Simulation summary

Compound	Space group	Case	Functional	Remark	Magnetic moment [μ_B/atom]	lab value
Bi2ScFeO6	R3, no. 146	-	PBEsol	-	0.50	-
Mn3PO7	R3m, no. 160	-	LDA	-	1.09	-
Ba3Re2NiO9	P63/mmc, no. 194	-	r²SCAN	-	0.27	-
LaSb2FeO6	R3, no. 146	-	PBEsol	-	0.50	-
PbBiFeTiO6	Imm2, no. 44	-1.5% biaxial strain in the (100) plane	LAK	-	0.50	-
MnCoSeTe	P3m1, no. 156	+1.5% uniaxial strain along [0001]	r²SCAN	-	1.48	-
CoH (cobalt monohydride)	Fm-3m, no. 225	-	PBEsol	-	0.60	-
TiNbCo4	F-43m	-0.75% biaxial strain in the (001) plane	LDA	-	0.00	-
CuAgCr2Ti2S8	Imm2, no. 44	+2% uniaxial strain along [100]	r²SCAN	-	0.43	-
TiCrN2	P-3m1, no. 164	-	rSCAN	-	0.66	-
Ca3Mn2O7	Cmc21, no. 36	-1.5% uniaxial strain along [001]	LDA	-	0.50	-
MnCoFe2	C2/m	-	LDA	-	0.00	-
Co2Cu2Al	Imm2, no. 44	-1% uniaxial strain along [100]	PBEsol	-	0.54	-
LuFe2O4	R-3m	spins alternating (10-10) planes	r²SCAN	-	0.00	LuFe2O4 (charge-ordered layered rhombohedral-derived, R-3m): saturation moment per atom 0.4143 μB (magnetisation)
CoCuAl	Imma	at 12 GPa	PBE	-	0.27	-
α-zinc orthovanadate	-	-	PBE+U	-	0.00	-
V2Ir3Cu3	P-4m2, no. 115	at 5 GPa	PW91	-	0.12	-
CrZr4NbN6	P-3m1, no. 164	-	PBEsol	-	0.16	-
Ba3PtCrO6	C2/c, no. 15	-	PBE+U	-	0.00	-
Gd5AgS8	I-4, no. 82	-	PBE+U	-	0.50	-
KCoF3	P4/mmm	+0.8% uniaxial strain along [110]	PBEsol	-	0.00	-
perovskite lutetium chromite	-	+1% biaxial strain in the (001) plane	PBEsol	not the ground state	0.60	-
Na2AgCoO3	P-1, no. 2	-	PBE+U	-	0.00	-
Ba2CoO3	C2/c, no. 15	-	PBE+U	-	0.00	-
Cs2NaCoF6	R-3m, no. 166	+0.5% biaxial strain in the (0001) plane	PBE0	-	0.20	-
OsFe3B4	Pm, no. 6	+2% biaxial strain in the (001) plane	PBE	-	0.56	-
ordered Ba0.5Sr0.5RuO3	Fm-3m, no. 225	-	LDA (VWN)	-	0.20	-
MgNi5O8	F-43m, no. 216	-	PBE+U	-	0.14	-
filled skutterudite NaFe4Sb12	-	+4.5% biaxial strain in the (001) plane	PBE	-	0.17	-
GdCu4Al8	I4/mmm, no. 139	-	PBE+U	-	0.00	-
Co3TlO4	I4/m, no. 87	-	PBE+U	-	0.00	-
ThCr2Si2-type BaCo2As2	-	spins alternating (100) planes	LAK	-	0.00	-